Compound & Space group & Case & Method & Remark & Result & experiment \\
\hline
SSeW & - & two-dimensional (2D) nanosheet, -1% biaxial strain in its plane & GFN1-xTB (tight binding) & without LO-TO splitting & highest Γ-point phonon frequency 427 cm⁻¹ & - \\
ordered Al0.25In0.75As & Cm & - & HSE06@PBE & - & calculated VBM–CBM gap 0.8 eV & - \\
gallium phosphide (GaP) & P-6m2 & - & GGA-PBE & - & cell volume per atom 18 Å^3/atom & GaP (F-43m): volume = 20.24 Å³/atom (diffraction) \\
BaC2Cl2N2S2Sn & Pm & -0.8% biaxial strain in the (001) plane & GGA-PBE & - & calculated direct band gap 2.767 eV & - \\
Cd2Mg2S3Se & Cmmm & -2% biaxial strain in the (010) plane & HSE03 & - & calculated VBM–CBM gap 0.8 eV & - \\
GeO2 & P213 & - & DFT-LDA & - & electron band mass 0.45 m0 & - \\
W6C5 & C2/m & +0.5% uniaxial strain along [100] & DFT-LDA & - & calculated VBM–CBM gap 0.0 eV & - \\
CdHg4S5 & R3m & - & PW91 & - & ΔH_f -0.5 eV per atom & - \\
Ba2ZrTiO6 & Fm-3m & - & GGA-PBE & - & cell volume per atom 14 Å^3/atom & - \\
Al2GaN3 & P3m1 & P3m1 order with 33% unlike pairs & PET-OMat-S (machine-learned potential) & - & relative energy vs. the P3m1 ordering with 17% heteroatomic pairs 0.481 meV/atom & - \\
ordered Ge0.5Si0.5C & P-4m2 & - & MACE-MPA-0 (machine-learned potential) & - & frequency of the lowest Γ-point optical mode (negative values denote imaginary frequencies) 255.6 cm⁻¹ & - \\
CrN2Ti & P63/mmc & on the lattice of CrMoN2 & GGA-PBEsol & - & calculated VBM–CBM gap 0.0 eV & - \\
ordered Mg0.5Zn0.5O & P3m1 & - & r²SCAN+D3(BJ) & doubtful: it includes the strain energy of another functional's geometry & relative total energy (Pmm2 phase taken as zero) -20.89 meV/atom & - \\
GePd2Pt2Si3 & Pm & +2% biaxial strain in the (001) plane, other dimensions held & GGA-PBE & - & density of electronic states g(E) within roughly 0.2 eV on either side of the Fermi level 0.260 states/eV per atom; total energy per atom referenced to zero strain 12.09 meV/atom; mean in-plane stress (negative in compression) 5.843 GPa & - \\
Cd2SeTe & R3m & -1.5% biaxial strain in the (0001) plane & GGA-PBE & - & cell volume per atom 32 Å^3/atom & - \\
CuIn2AsS2 & I-4m2 & on the lattice of CuIn2SbS2 & LAK & - & calculated VBM–CBM gap 0.0 eV & - \\
CdZnIn4O8 & F-43m & - & GGA-PBEsol & - & electron band mass 0.17 m0 & - \\
Cd2Sb2Sr & P-3m1 & +1.5% biaxial strain in the (10-10) plane & PET-OMat-S (machine-learned potential) & - & cell volume per atom 32 Å^3/atom & unstrained Cd2Sb2Sr (P-3m1): volume = 30.04 Å³/atom (diffraction) \\
NaLiC2 & Imm2 & - & SCAN & doubtful: it includes the strain energy of another functional's geometry & ΔH_f 0.0 eV per atom & - \\
AgMnP & P-62m & - & MACE-MPA-0 (machine-learned potential) & not the ground state; without LO-TO splitting & highest Γ-point phonon frequency 283 cm⁻¹ & - \\
Pt3S5Se & - & two-dimensional (2D) nanosheet, +1.5% biaxial strain in its plane & GGA-PBEsol & - & total energy per atom referenced to zero strain 5.057 meV/atom; mean in-plane stress (σ_xx + σ_yy)/2 (negative in compression) 1.582 N/m & - \\
niobium disulfide (NbS2) & P42/mnm & - & HSEsol & - & calculated VBM–CBM gap 0.0 eV & NbS2 (P63/mmc): band gap = 0 eV (a metal, no gap) \\
HfZrS2Se2 & - & sheet, -0.75% biaxial strain in its plane & PBE0@PBE & - & calculated direct band gap 2.239 eV & - \\
TiMo2ReS8 & P3m1 & - & r²SCAN & doubtful & density of electronic states g(E) within roughly 0.4 eV on either side of the Fermi level 0.243 states/eV per atom; spin polarisation of the electronic states near the Fermi level 42.73 % & - \\